crystal & symmetry & system & theory & remark & result & measured \\
\hline
ZrSnSi2O8 & Immm & -3% biaxial strain in the (001) plane & PW91 & doubtful: it includes the strain energy of another functional's geometry & E(ε) − E(0) 64.98 meV/atom & - \\
CrMoN$_{2}$ & R$\bar{3}$m & cell parameters taken from TiMoN$_{2}$ & GGA-PBEsol & - & DOS near E$_{F}$ (about ±0.2 eV) 0.640 states/eV per atom; average Fermi velocity 3.630 10⁵ m/s; spin polarization around the Fermi energy 36.25 %; largest local spin magnetic moment μ$_{spin}$ 2.571 Bohr magnetons & - \\
MnFeCo$_{3}$Ni$_{3}$ & P4mm & - & GGA-PBEsol & - & lattice parameter a 3.479 Å; c lattice constant 6.952 Å; calculated density 9.151 g/cc; average nearest-neighbor distance 2.444 Å; shortest Mn–neighbor distance in the first coordination shell 2.451 Å; d$_{max}$ from Mn to its first coordination shell 2.478 Å & - \\
W$_{3}$ZrS$_{4}$Se$_{4}$ & P$\bar{6}$m2 & biaxially strained by +1.2% in the (0001) plane & GGA-PBEsol & - & DOS near E$_{F}$ (about ±0.4 eV) 0.210 states/eV per atom & - \\
GeBi2Te4 & - & sheet, -0.5% biaxial strain in its plane & PET-OMAD-S (machine-learned potential) & - & lowest optical-branch frequency at the BZ center (negative for an imaginary mode) 27.87 1/cm & - \\
MgNi$_{3}$O$_{4}$ & R$\bar{3}$m & biaxially strained by +1.2% in the (11$\bar{2}$0) plane & PET-OMat-S (machine-learned potential) & - & V/N 10 Å³/atom & - \\
KScO2 & I41/amd & - & vdW-DF & - & effective mass of electrons 0.96 m₀ & - \\
HfMoO5 & Pmn21 & +1.2% uniaxial strain along [010] & GGA-PBE & - & lattice parameter a 3.855 Å; cell parameter along the b axis 4.017 Å; c lattice constant 13.21 Å; calculated density 5.754 g/cc; average nearest-neighbor distance 1.892 Å; shortest Mo–neighbor distance in the first coordination shell 1.721 Å & - \\
TiSiN & I41md & +1.6% biaxial strain in the (001) plane, other dimensions held & GGA-PBE & - & DOS near E$_{F}$ (about ±0.2 eV) 0.553 states/eV per atom; spin polarization around the Fermi energy 14.46 %; largest local spin magnetic moment μ$_{spin}$ 0.509 Bohr magnetons; E(ε) − E(0) 5.373 meV/atom; avg. in-plane stress (+ = tension) 5.017 GPa & - \\
Ru$_{2}$Ir$_{2}$Cu$_{3}$Al$_{7}$ & P4mm & biaxially strained by +2.4% in the (100) plane & LDA & - & DOS near E$_{F}$ (about ±0.4 eV) 0.296 states/eV per atom & - \\
CuCo$_{2}$O$_{3}$ & P3m1 & at a pressure of 16 GPa & GGA-PBEsol & - & V/N 10 Å³/atom & - \\
palladium (Pd) & Fm$\bar{3}$m & - & LDA & - & DOS near E$_{F}$ (about ±0.2 eV) 2.124 states/eV per atom; average Fermi velocity 2.967 10⁵ m/s & - \\
TaW$_{6}$Mo & P2/m & biaxially strained by -2% in the (001) plane & GGA-PBE & - & V/N 16 Å³/atom & - \\
rhombohedral aluminum carbide & - & biaxially strained by -1.6% in the (0001) plane & PBE+D3 & - & effective mass of electrons 0.34 m₀ & - \\
Tl2TeI6 & Fm-3m & - & LDA & - & E$_{f}$ -0.6 eV atom⁻¹ & - \\
TaTiCN & P3m1 & - & GGA-PBE & - & E$_{f}$ -0.8 eV atom⁻¹ & - \\
tin nitride (Sn$_{3}$N$_{4}$) & I$\bar{4}$3d & - & MACE-MPA-0 (machine-learned potential) & - & bulk modulus K 111 GPa & Sn3N4 (γ, spinel, Fd-3m): bulk modulus = 149 GPa (equation of state) \\
Pb$_{2}$BiNbO$_{6}$ & Pmm2 & - & HSE06@PBE & - & calculated band gap E$_{g}$ 2.3 eV & - \\
Ga$_{5}$AlP$_{5}$As & Cm & (001)-plane biaxial strain: +1%, cell clamped out of plane & PBE+D3(BJ) & - & calculated band gap E$_{g}$ 0.6 eV & - \\
cubic antiperovskite Ca$_{3}$SnO & - & - & revPBE+D3(BJ) & - & E$_{f}$ -1.8 eV atom⁻¹ & - \\
ZB gallium arsenide & - & uniaxial strain ∥ [111]: +2% & r²SCAN & - & E(ε) − E(0) 3.915 meV/atom; uniaxial stress σ (positive in tension) 2.744 GPa & - \\
Al$_{2}$SbAs & P$\bar{4}$m2 & - & GGA-PBE & - & transverse elastic wave velocity in the polycrystal 2.934 km s⁻¹; θ$_{D}$ from the mean sound velocity 324.6 K & - \\
AgMnSi & F$\bar{4}$3m & - & GGA-PBE & - & largest local spin magnetic moment μ$_{spin}$ 3.904 Bohr magnetons & - \\
TaCu & Pm$\bar{3}$m & initial symmetry P4/mmm & ADP (force field) & without LO-TO splitting & ω$_{max}$(Γ) 220 1/cm & - \\
cadmium tin nitride (CdSnN$_{2}$) & R3m & - & LDA & - & E$_{f}$ 0.1 eV atom⁻¹ & - \\
MnFe$_{3}$ & P$\bar{6}$m2 & - & WC & - & DOS near E$_{F}$ (about ±0.2 eV) 1.187 states/eV per atom; average Fermi velocity 3.222 10⁵ m/s & - \\
NiPS$_{4}$ & C2/m & - & r2SCAN+rVV10 & - & V/N 19 Å³/atom & - \\
Ag3Sb & Pmm2 & -1% biaxial strain in the (100) plane & r²SCAN & - & lattice parameter a 3.235 Å; cell parameter along the b axis 4.664 Å; c lattice constant 5.188 Å; calculated density 9.447 g/cc; average nearest-neighbor distance 2.911 Å; shortest Ag–neighbor distance in the first coordination shell 2.885 Å & Ag3Sb (Pmm2): a = 3.008, b = 4.828, c = 5.214 Å (on the paper's own axes); unstrained Ag3Sb (dyscrasite, Pmm2): density = 9.74 g/cm³ \\
GaAl$_{2}$As$_{3}$ & P3m1 & - & PET-MAD-S 1.6 (machine-learned potential) & - & isotropic shear modulus μ (Hill approximation) 39.91 GPa; VRH-averaged elastic modulus E 99.94 GPa; Poisson's ratio ν$_{H}$ in the Hill approximation 0.252; empirical-model Hv 6.026 GPa; longitudinal sound velocity v$_{l}$ (polycrystalline) 5.345 km s⁻¹; transverse elastic wave velocity in the polycrystal 3.077 km s⁻¹ & - \\
CoZn & P$\bar{6}$m2 & - & GGA-PBEsol & without LO-TO splitting & ω$_{max}$(Γ) 286 1/cm & - \\
Ni2CoIn3 & Cmmm & - & PET-OMat-S (machine-learned potential) & - & lowest optical-branch frequency at the BZ center (negative for an imaginary mode) 73.72 1/cm & - \\
RbLiTa2O6 & P4/mmm & - & HSE06@PBE & - & calculated min. direct gap 4.013 eV & - \\